Calculated properties

* NaCuNb2O6 (R3): SevenNet-l3i5 (machine-learned potential) formation enthalpy -2.09 eV/atom
* β-silicon nitride: DFT-PBEsol cell volume per atom 10.6 A^3/atom; vs experiment: volume 10.39 Å³/atom (150 K, diffraction)
* ordered BiInSe1.5Te0.5S, 2D sheet: DFT-PBEsol (remark: doubtful) ionization potential 6.00 eV
* trigonal tellurium, +0.8% biaxial strain parallel to (0001): r2SCAN+D3(BJ)-ATM (remark: without LO-TO splitting) highest phonon wavenumber at q = 0 (without LO–TO splitting) 141 cm-1; vs experiment: unstrained Te (P3121): highest zone-centre phonon 141.2 cm⁻¹ (powder, Raman)
* GaSb3N4 (P-43m): DFT-PBE cell volume per atom 17.1 A^3/atom
* NaLaZr2O6 (Pmma), +2.4% biaxial strain parallel to (010): DFT-r2SCAN longest O–neighbour distance in the first coordination sphere 2.408 Å, (010) out-of-plane strain -1.446 %
* ZrTaSi2 (Pmmm): DFT-PBE compression modulus 144 GPa
* NiAs2 (nickel diarsenide) (Fm-3m): DFT (LDA) electronic density of states near the Fermi level (within about 0.2 eV) 0.301 states/eV per atom, average Fermi velocity 5.549 10⁵ m/s
* rhombohedral lanthanum orthoferrite, spin-polarized, FM: DFT (LDA) (remark: doubtful: it includes the strain energy of another functional's geometry) formation enthalpy -2.75 eV/atom; vs experiment: LaFeO3 (Pnma): formation enthalpy -1374 kJ/mol (298 K)
* wurtzite GaP (P63mc), +1.5% uniaxial strain along [1-100], other dimensions held: GFN1-xTB (tight binding) strain energy per atom 1.923 meV/atom, applied uniaxial stress (σ > 0 for tension) 1.816 GPa
* Mg6CuS7 (R-3m): DFT-PBE theoretical VBM–CBM gap 0.00 eV
* LaMoGe3 (P63/mmc): MACE-MPA-0 (machine-learned potential) formation enthalpy -0.47 eV/atom